Task: estimate the r2SCAN result for KCoS2 in I-42d.
Answer: cell volume per atom 22 Å^3/atom

Q: What does r2SCAN give for SrMg2Pd in Cmcm?
A: The formation energy per atom is -0.4 eV/atom.

Q: What does HSE06 give for VO(PO4) in P4/n?
A: The theoretical band-gap energy is 3.6 eV.

Task: estimate the r²SCAN+U result for CoGeF₈ in #2.
Answer: cell volume per atom 12 Å^3/atom

Q: What does PBE give for Ruddlesden–Popper antiperovskite Li₇O₂Br₃?
A: The cell volume per atom is 14 Å^3/atom.
In the lab, Li7O2Br3 (I4/mmm) shows a volume of 14.66 Å³/atom (diffraction).

Q: What does r2SCAN give for KAg₃Cd(CN)₆ in #149?
A: The net magnetization is 0.0 μ_B/atom.

Task: estimate the r²SCAN0 result for matlockite-type SrClF in P4/nmm.
Answer: theoretical lowest direct bandgap 8.45 eV, crystal density 4.01 g/cm^3 and energy above the convex hull of competing phases -57 meV/atom

Q: What does PBE give for NaNbO₃ in #167?
A: The net magnetization is 0.0 μ_B/atom.

Q: What does r²SCAN+rVV10 give for NbTe₂ in #10?
A: The formation energy per atom is -0.5 eV/atom.

Task: estimate the r2SCAN result for Cr2MnB4 in Immm.
Answer: crystal density 5.86 g/cm^3, energy above the convex hull of competing phases 76 meV/atom, cohesive energy 5.33 eV/atom and N(EF) 0.41 per eV per atom

Q: What does r2SCAN give for LaPa2Zn9 in R-3m (remark: the magnetic order is undecided)?
A: The largest site-resolved magnetic moment is 0.62 Bohr magnetons, the magnetisation μ0M is 0.08 T, the absolute value of the spin polarization at EF is 20 % and the energy change from FM to the most stable non-FM ordering is 0.0 meV per magnetic atom.

Q: What does r2SCAN give for NaAgAs in Cmcm?
A: The cell volume per atom is 22 Å^3/atom.